Crystal  Symmetry  Case  expt.  Functional  Remark  Result
Ca2N2H  C2/c  -  -  PET-OMat-S (machine-learned potential)  -  lowest optical phonon at the zone centre (negative if imaginary) 146.6 cm⁻¹
rhombohedral In$_{5}$B$_{2}$AsSb$_{6}$  R3m  -  -  PET-OMat-S (machine-learned potential)  -  formation energy 0.21 eV/atom
monoclinic WAs$_{2}$  C2/m  +2.4% biaxial strain in the (010) plane  -  PET-OMat-S (machine-learned potential)  -  energy relative to the unstrained cell 16.59 meV/atom; mean in-plane stress, positive in tension 6.081 GPa
InGa2NAs2  Cm  -  -  DFT (r2SCAN)  -  formation energy -0.24 eV/atom
orthorhombic TaTi$_{2}$Ni$_{6}$Al$_{3}$  Immm  -  -  MACE-MPA-0 (machine-learned potential)  -  shear modulus (Hill average) 52.39 GPa; Young's modulus (Hill average) 142.3 GPa; highest zone-centre vibration of the computed cell 301.5 cm⁻¹; energy of mixing from TiNi2Al and TaNi2Al in the Fm-3m structure 0.965 meV/atom; Poisson's ratio (Hill average) 0.358; longitudinal speed of sound in a polycrystal 5.578 km/s
4H-Cu  -  -  Cu (Fm-3m): volume 11.49 Å³/atom (180 K, diffraction)  TM  -  volume 11.3 Å³/atom
hexagonal Ti$_{2}$VAlC$_{2}$  P6$_{3}$mc  -  -  DFT (r2SCAN)  -  density of states within about 0.4 eV of the Fermi level 0.388 states/eV per atom
orthorhombic CoNiB$_{2}$  Amm2  at 8 GPa  -  DFT (r2SCAN)  -  volume 7.6 Å³/atom
tetragonal InAl$_{2}$P$_{3}$  I$\bar{4}$m2  +1% uniaxial strain along [001]  -  DFT (r2SCAN)  -  volume 22.2 Å³/atom
1T-SnSe$_{2}$  P$\bar{3}$m1  +3% shear strain between [11-20] and [1-100]  -  r2SCAN+D3(BJ)  without LO-TO splitting  highest zone-center phonon 251 cm-1
monoclinic AgSr$_{2}$Br$_{5}$  C2/c  -  -  DFT-LDA  -  computed smallest direct gap 2.164 eV
Bi2O2Se  I4/mmm  +3% shear strain between [001] and [110]  -  PET-MAD-S 1.6 (machine-learned potential)  without LO-TO splitting  highest zone-center phonon 428 cm-1